DFT results

Calculations on wurtzite BeO with HSE06+BSE yield an exciton binding energy (lowest direct state) of 0.666 eV, an energy of the first bright exciton of 8.956 eV and a n_BSE(589 nm) of 1.791. When it is measured, the exciton binding energy is 0.175 eV (wurtzite) and the refractive index is 1.719 (bromellite (wurtzite type), at 589 nm). With DFT (PBEsol), we obtain for Hf4WIn3 (space group P4/mmm) an E_form of -0.15 eV per atom. Calculations on Si5Ge6C (space group P3m1) (-0.75% uniaxial strain along [0001]) with HSE06 hybrid DFT yield a calculated E_gap of 0.00 eV. Calculations on B₆As₅Sb (space group Pm, No. 6) ((100) in-plane biaxial strain of -1%) with GLLB-SC yield an electron effective mass m* of 0.30 m₀. With HSE06 hybrid DFT, we obtain for BaPbCoGe2 (space group I4mm) an electronic DOS in a window of about ±0.2 eV centered on the Fermi energy of 0.349 states/eV per atom, a G_Hill of 34.03 GPa, an isotropic Young's modulus in the Voigt–Reuss–Hill (VRH) scheme of 88.08 GPa, a C11 of 122.3 GPa, a C12 of 44.08 GPa and a C13 of 46.96 GPa. With r2SCAN+D3(BJ), we obtain for GeI3 (space group R-3) a volume of 42.8 Å³/atom. With HSEsol, we obtain for C₂Cl₂FNS (space group P2₁2₁2₁, No. 19) ((001) in-plane biaxial strain of +3.6%) an electron effective mass m* of 2.97 m₀. With DFT (PBEsol), we obtain for Mn₂Fe₅Pd₃ (space group P2/m, No. 10) (remark: doubtful) a theoretical density of 9.659 g/cm3, a ⟨dNN⟩ of 2.505 angstrom, a unit cell dimension a of 4.485 angstrom, a lattice constant b of 2.585 angstrom, a unit-cell parameter c of 10.61 angstrom and an interaxial angle β in the conventional cell of 98.25 °. Calculations on In₂Al₄As₃Bi₃ (space group P3m1, No. 156) (same cell size and shape as In₂Al₄As₃Sb₃) with DFT (PBEsol) yield a C44 of 20.20 GPa, a Poisson's ratio from the Hill-averaged bulk and shear moduli of 0.324, a longitudinal wave velocity of the polycrystalline aggregate of 3.996 km s⁻¹, an isotropic aggregate VS of 2.041 km s⁻¹ and a Debye temperature from elastic constants of 225.2 K. Calculations on CuGaCl₄ (space group P1̄, No. 2) with HSEsol yield a calculated Eg^dir of 3.499 eV. Calculations on Sr₂CuPAs (space group Cmc2₁, No. 36) with DFT (PBEsol) yield an electronic DOS in a window of about ±0.2 eV centered on the Fermi energy of 0.584 states/eV per atom, a G_Hill of 21.42 GPa, an isotropic Young's modulus in the Voigt–Reuss–Hill (VRH) scheme of 55.49 GPa, a Poisson's ratio from the Hill-averaged bulk and shear moduli of 0.295, a longitudinal wave velocity of the polycrystalline aggregate of 4.055 km s⁻¹ and an isotropic aggregate VS of 2.186 km s⁻¹. With MS-PBEl, we obtain for Sr₂TeSeS₂ (space group Pm, No. 6) an electronic DOS in a window of about ±0.2 eV centered on the Fermi energy of 0.163 states/eV per atom. Calculations on Sb₂Te₃ (space group R3̄c, No. 167) (uniaxial strain ∥ [11̄00]: -1%) with r2SCANh yield a volume of 39.8 Å³/atom. Measurements on unstrained Sb2Te3 (R-3m) find a volume of 31.97 Å³/atom (302 K, diffraction). Calculations on NbMo₃Se₆Te₂ (space group P3m1, No. 156) (biaxially strained by +1.6% in the (0001) plane, cell otherwise fixed) with r2SCAN+D3(BJ) yield a strain-induced change in total energy of 6.697 meV/atom and an average of the two in-plane principal stresses (tension taken as positive) of 3.071 GPa. Calculations on Zr3Pt2NiSi3 (space group P3m1) with PET-OMat-S (machine-learned potential) yield a C44 of 71.47 GPa, a Poisson's ratio from the Hill-averaged bulk and shear moduli of 0.300, a longitudinal wave velocity of the polycrystalline aggregate of 5.548 km s⁻¹, an isotropic aggregate VS of 2.965 km s⁻¹ and a Debye temperature from elastic constants of 374.6 K. Calculations on IrGa2O6 (space group Pnnm) with r2SCAN meta-GGA yield a d_max from Ir to its first coordination shell of 1.956 angstrom.